First-principles data

| Formula | Symmetry | System | Method | Remark | Result | measured |
|---|---|---|---|---|---|---|
| GeSc2Se2Te2 | - | 2D form | SCAN | doubtful | E_vac − EF 5.64 eV | - |
| ordered Ga0.5Al0.5P | R3m | biaxial ε∥ = -0.75%, (11-20) plane | PBEsol | - | strain energy Es 1.286 meV atom⁻¹; average in-plane stress (tensile positive) -1.361 GPa | - |
| NiBi2SiO6 | R3 | - | PBEsol | - | maximum spin magnetic moment on a single atom 1.588 Bohr magnetons | - |
| Li5VSi2O8 | C2 | - | PBE+U | - | cell parameter a 7.374 Å; lattice parameter b 7.531 Å; c-axis length 6.293 Å; cell angle beta (conventional cell) 90.60 ° | - |
| LaNbS4 | I-4m2 | under 3 GPa pressure | PBEsol | - | cell parameter a 5.023 Å; c-axis length 12.26 Å; density ρ 3.866 g/cm3; average nearest-neighbor distance ⟨dNN⟩ 2.447 Å; average nearest-neighbor distance at the 6-coordinate La site 2.723 Å | - |
| ordered In0.75Ga0.125Al0.125N | Pm | under 9 GPa pressure | GFN1-xTB (tight binding) | - | cell volume per atom 14.7 Å3/atom | - |
| ordered In0.375Ga0.625Te0.375Se0.625 | P3m1 | biaxial ε∥ = +3%, (0001) plane | PET-OMat-S+D3(BJ) (machine-learned potential) | - | strain energy Es 12.46 meV atom⁻¹; average in-plane stress (tensile positive) 2.237 GPa | - |
| fluorite-type tin dioxide | - | - | PBE | - | cell volume per atom 11.7 Å3/atom | SnO2 (P42/mnm): volume = 11.91 Å³/atom (diffraction) |
| hafnium oxide | Pa-3 | - | PBEsol | - | theoretical smallest valence-to-conduction band gap at the same k-point 4.385 eV | HfO2 (monoclinic, P21/c): smallest direct gap = 5.61 eV (powder, 300 K, diffuse reflectance) |
| ordered Mg0.5Cd0.5Sn0.5Ge0.5O3 | R3 | - | PBEsol | - | cell volume per atom 11.0 Å3/atom | - |
| AuIn2 | Fm-3m | - | PBEsol | - | cell volume per atom 23.3 Å3/atom | volume = 22.91 Å³/atom (diffraction) |
| germanium dioxide | Pccn | biaxial ε∥ = +1.5%, (001) plane | PBEsol | - | theoretical bandgap energy 2.84 eV | unstrained GeO2 (rutile, P42/mnm): band gap = 4.68 eV |